Calculated properties

When antifluorite AsRh₂ is calculated with r²SCAN, the ρ(300 K) is 5 μΩ·cm.
We ran GGA-PBEsol on PPdSr in P6₃/mmc and found that its ρ(300 K) is 28 μΩ·cm.
When Pb₂Pd₃Se₂ in R-3m is calculated with GGA-PBEsol, the ρ(300 K) is 107 μΩ·cm.
We ran GGA-PBEsol on H₄Li₂Ni in P4/mmm and found that its ρ(300 K) is 6 μΩ·cm.
When NaCl-type thorium(IV) carbide is calculated with GGA-PBEsol, the ρ(300 K) is 34 μΩ·cm. Experiment gives it a resistivity of 25 μΩ cm (rock salt).
We ran r²SCAN on antiperovskite InLa₃N and found that its ρ(300 K) is 40 μΩ·cm.
We ran GGA-PBEsol on NbP in P-6m2 and found that its ρ(300 K) is 24 μΩ·cm. Experimentally, NbP (I41md) has a resistivity of 73 μΩ cm (300 K).
We ran GGA-PBEsol on Ir₄LiReZn₂ in P-6m2 and found that its ρ(300 K) is 16 μΩ·cm.
When NOs₄Re₃ in P-6m2 is calculated with r²SCAN, the ρ(300 K) is 18 μΩ·cm.
We ran r²SCAN on AuIn₂Sr in Cmcm and found that its ρ(300 K) is 23 μΩ·cm.
When Li₅BCH₂ in P-6m2 is calculated with GGA-PBEsol, the ρ(300 K) is 21 μΩ·cm.
We ran r²SCAN on Al₅NiZr in P4/mmm and found that its ρ(300 K) is 18 μΩ·cm.
When Hf₃NaP₄ in R-3m is calculated with GGA-PBEsol, the ρ(300 K) is 75 μΩ·cm.
We ran r²SCAN on Be₃CuLiMg in R3m and found that its ρ(300 K) is 8 μΩ·cm.
When InRh₃SbSn in P-6m2 is calculated with GGA-PBEsol, the ρ(300 K) is 9 μΩ·cm.
When CuInPt₂ in P4/mmm is calculated with GGA-PBEsol, the ρ(300 K) is 4 μΩ·cm.